Simulation summary

VSeTe, sheet, +2% uniaxial strain along a shortest lattice vector by r2SCAN+rVV10 => ionisation energy 5.61 eV
RuMo3Si8 (space group Cmmm), -1% uniaxial strain along [010] by DFT (r2SCAN) => electronic density of states near the Fermi level (within about 0.4 eV) 0.283 states/eV per atom
Hf2PtCu (space group P4/mmm) by SevenNet-l3i5 (machine-learned potential) => B_0 151 GPa
Li4AsH (space group I41/a), uniaxial strain ε = -1.5% along [001] by AM05 => m_e* 0.31 m₀
Tb2BiO2 (space group I4/mmm), +3% equibiaxial strain in (100), other strain components zero by PET-OMat-S (machine-learned potential) => strain-induced change in total energy 16.29 meV atom⁻¹, mean in-plane stress (negative in compression) 3.991 GPa
InSbSe2Te (space group R3m) by PET-OMat-S+D3(BJ) (machine-learned potential) => ΔE_f -0.31 eV/atom
Ba3ZrPb2O9 (space group P-3m1) by DFT (PBEsol) => Voigt–Reuss–Hill shear modulus 75.50 GPa, modulus of elasticity (Hill average) 190.7 GPa, c11 231.3 GPa, c12 81.46 GPa, c13 89.10 GPa
Ru5Rh (space group C2/m), +2.4% equibiaxial strain in (001), other strain components zero by DFT (PBEsol) => electronic density of states near the Fermi level (within about 0.2 eV) 1.111 states/eV per atom, strain-induced change in total energy 35.34 meV atom⁻¹, mean in-plane stress (negative in compression) 17.22 GPa
BaPb2Bi2 (space group P-3m1) by DFT (PBE) => Voigt–Reuss–Hill shear modulus 4.31 GPa, modulus of elasticity (Hill average) 12.18 GPa, c11 37.92 GPa, c12 33.89 GPa, c13 22.23 GPa, c33 19.10 GPa
HfZrSi2O8 (space group Amm2), 1.5 GPa by GLLB-SC => calculated minimum vertical band gap 5.961 eV
Ge2HfTiO6 (space group Pmm2) by DFT (PBE) (remark: doubtful) => harmonic mean of the directional hole effective masses 0.706 m₀
ordered Ta1.5Nb0.5O5 (space group Pm), (001) plane strained biaxially by +3.6% by DFT (LDA) => a 5.824 Å, b-axis lattice constant 3.648 Å, c 11.83 Å, theoretical density 5.258 g/cm3, mean nearest-neighbor separation 1.849 Å, shortest Ta–neighbor distance in the first coordination shell 1.801 Å
InGa2N3 (space group P3m1) by DFT (LDA) => m_e* 0.09 m₀
Ta3Nb3Si4 (space group Amm2), +1.6% biaxial strain in the (001) plane by DFT (PBE) => electronic density of states near the Fermi level (within about 0.2 eV) 0.636 states/eV per atom, strain-induced change in total energy 8.721 meV atom⁻¹, mean in-plane stress (negative in compression) 5.538 GPa
InBiPCl, 2D sheet by DFT (PBE) => average in-plane Young's modulus Y_2D 36.02 N/m
SnZrTi2O8 (space group Pmm2), 6 GPa by rigid-ion Morse (force field) => cell volume per atom 11.1 Å3/atom
SbBN2 (space group Amm2) by DFT (LDA) => electronic density of states near the Fermi level (within about 0.4 eV) 0.398 states/eV per atom
Hf4CrN5 (space group I4/m), (001) plane strained biaxially by -1% by MACE-MPA-0 (machine-learned potential) => strain-induced change in total energy 3.234 meV atom⁻¹, mean in-plane stress (negative in compression) -4.806 GPa
KLiAu2S2 (space group Amm2) by PBE+D3(BJ) => cell volume per atom 23.5 Å3/atom
ZrS2 (space group Fm-3m) by MACE-MPA-0 (machine-learned potential) (remark: without LO-TO splitting) => top zone-centre optical mode 226 cm⁻¹; vs experiment: ZrS2 (P-3m1): highest zone-centre phonon 335 cm⁻¹ (Raman at room temperature)
TiO2(B) (space group C2/m), +2% uniaxial strain along [010], other dimensions held by GFN1-xTB (tight binding) => strain-induced change in total energy 2.974 meV atom⁻¹, σ (uniaxial, tension positive) 4.343 GPa
Mg2SiGeO6 (space group R3), (0001) plane strained biaxially by +1.5% by DFT (LDA) => strain perpendicular to the (0001) plane -0.808 %
ordered Sn0.5Ge0.25Si0.25 (space group P-4m2), 6 GPa by DFT (PBEsol) => a 4.162 Å, c 5.868 Å, theoretical density 5.524 g/cm3, mean nearest-neighbor separation 2.539 Å, shortest Sn–neighbor distance in the first coordination shell 2.531 Å, maximum first-shell bond length around tin 2.561 Å
InGa7Se7S (space group P3m1) by PET-OMAD-S+D3(BJ) (machine-learned potential) => cell volume per atom 23.1 Å3/atom